{"compound": "MnCo2Pd", "space_group": "No. 99", "system": "(110) face, d_slab = 7.8 Å", "method": "revPBE", "calculated band-gap energy [eV]": 0.0}
{"compound": "perovskite CdSnO3", "system": "(001) face, d_slab = 8.3 Å", "method": "LAK", "calculated band-gap energy [eV]": 1.1, "lab value": "bulk CdSnO3 (Pnma): optical gap = 3.0 eV (at an unstated temperature)"}
{"compound": "NaSc2AgO4", "space_group": "C2/m", "system": "(010) surface, 6.4 Å film", "method": "DFT (LDA)", "calculated band-gap energy [eV]": 2.7}
{"compound": "InSe", "space_group": "No. 160", "system": "nanosheet, layer count 3", "method": "HSE06@PBE", "calculated band-gap energy [eV]": 1.4, "lab value": "InSe (R3m): band gap = 1.39 eV (nanostructure, 7 layers, 300 K, Photoluminescence)"}
{"compound": "In2H2ClF3", "space_group": "No. 69", "method": "DFT-PBE", "calculated band-gap energy [eV]": 0.2}
{"compound": "GaAs", "system": "(110) face, d_slab = 10.2 Å", "method": "HSE06@PBE", "calculated band-gap energy [eV]": 1.4, "lab value": "bulk GaAs (sphalerite, F-43m): band gap = 1.42 eV (298 K)"}
{"compound": "InGa3O6", "space_group": "R3", "method": "DFT-HSE06", "calculated band-gap energy [eV]": 3.6, "lab value": "(In0.25Ga0.75)2O3 (alloy): band gap = 4.55 eV (film)"}
{"compound": "TlInGeCl3I3", "space_group": "R3m", "method": "HSE06@PBE", "calculated band-gap energy [eV]": 0.9}
{"compound": "Ti3Pt3Ge2Si", "space_group": "No. 156", "system": "(11-20) face, d_slab = 6.3 Å", "method": "DFT-PBE", "calculated band-gap energy [eV]": 0.0}
{"compound": "BaTe", "system": "slab model of the (110) surface, thickness t ≈ 10 Å", "method": "DFT-PBE", "calculated band-gap energy [eV]": 1.6}
{"compound": "antifluorite Li2O", "method": "DFT-PBE", "calculated band-gap energy [eV]": 5.0, "lab value": "band gap = 8.0 eV (single crystal)"}
{"compound": "Cd4ZnTe5", "space_group": "No. 160", "method": "DFT-PBEsol", "calculated band-gap energy [eV]": 0.6, "lab value": "Cd0.8Zn0.2Te (alloy, F-43m): optical gap = 1.57 eV (300 K, transmission cut-on energy, optical transmission)"}
{"compound": "SnGeO4", "space_group": "No. 109", "method": "PBE0@PBE", "calculated band-gap energy [eV]": 3.6}
{"compound": "CdZnO2", "space_group": "No. 156", "system": "(11-20) face, d_slab = 6.8 Å", "method": "HSE03", "calculated band-gap energy [eV]": 2.1}
{"compound": "BaMnAu2", "space_group": "No. 123", "system": "(110) face, d_slab = 4.9 Å", "method": "RPBE", "calculated band-gap energy [eV]": 0.0}
{"compound": "HfO2", "space_group": "No. 137", "system": "(100) face, d_slab = 7.2 Å", "method": "revPBE", "calculated band-gap energy [eV]": 3.9, "lab value": "bulk HfO2 (phase not stated): band gap = 5.65 eV (300 K)"}
{"compound": "cubic K3Sb", "method": "LAK", "calculated band-gap energy [eV]": 1.8, "lab value": "band gap = 1.4 eV (cubic, p-type photocathode)"}
{"compound": "CdI2-type HfSe2", "system": "nanosheet, layer count 4", "method": "HSE06@PBE", "calculated band-gap energy [eV]": 1.3, "lab value": "bulk HfSe2 (CdI2 type, P-3m1): band gap = 1.13 eV (indirect, optical absorption)"}
{"compound": "PdAu2", "space_group": "No. 63", "system": "(001) face, d_slab = 4.1 Å", "method": "DFT-PBE", "calculated band-gap energy [eV]": 0.0}
{"compound": "rock-salt KI", "system": "(001) face, d_slab = 10.8 Å", "method": "HSE06@PBE", "calculated band-gap energy [eV]": 4.8, "lab value": "bulk KI (Fm-3m): band gap = 6.3 eV (direct)"}
{"compound": "P2S3", "space_group": "No. 2", "system": "nanosheet, 1-layer slab", "method": "DFT (LDA)", "calculated band-gap energy [eV]": 2.1}
{"compound": "TiMnZnPb", "space_group": "No. 25", "system": "(110) face, d_slab = 7.1 Å", "method": "DFT-PBEsol", "remark": "doubtful", "calculated band-gap energy [eV]": 0.0}
{"compound": "rock-salt BaSe", "method": "PBEsol+D3", "calculated band-gap energy [eV]": 1.7, "lab value": "band gap = 3.7 eV"}
{"compound": "Ta2Nb2As3P", "space_group": "No. 1", "method": "DFT-PBE", "calculated band-gap energy [eV]": 0.0}
{"compound": "NaSb", "space_group": "P21/c", "method": "HSE06@PBE", "calculated band-gap energy [eV]": 0.9, "lab value": "band gap = 0.82 eV"}
{"compound": "3R-MoSe2", "space_group": "No. 160", "system": "nanosheet, 1-layer slab", "method": "PBE0@PBE", "calculated band-gap energy [eV]": 2.8, "lab value": "MoSe2 (R3m): optical gap = 1.54 eV (nanostructure, 1 layer, photoluminescence)"}
{"compound": "YNbO4", "space_group": "Imm2", "method": "DFT-r2SCAN", "calculated band-gap energy [eV]": 4.4, "lab value": "YNbO4 (monoclinic fergusonite, C2/c): band gap = 4.56 eV (powder, 300 K, diffuse reflectance)"}
{"compound": "TiO2", "space_group": "P6222", "method": "DFT-PBE", "calculated band-gap energy [eV]": 3.4, "lab value": "TiO2 (TiO2(B)): band gap = 3.0 eV (n-type)"}
{"compound": "MgLiP", "space_group": "No. 189", "system": "(10-10) face, d_slab = 17.0 Å", "method": "RPBE", "calculated band-gap energy [eV]": 0.5, "lab value": "bulk MgLiP (cubic MgAgAs type (C1b, half-Heusler), F-43m): band gap = 2.3 eV (powder, 300 K, UV-Vis diffuse reflectance)"}
{"compound": "RuPb2", "space_group": "No. 136", "method": "PW91", "calculated band-gap energy [eV]": 0.0}
{"compound": "Ta4RuNi", "space_group": "I422", "method": "DFT-PBE", "calculated band-gap energy [eV]": 0.0}
{"compound": "AgBiSCl2", "space_group": "Cmcm", "system": "(100) surface, 4.0 Å film", "method": "PBE0@PBE", "calculated band-gap energy [eV]": 3.9}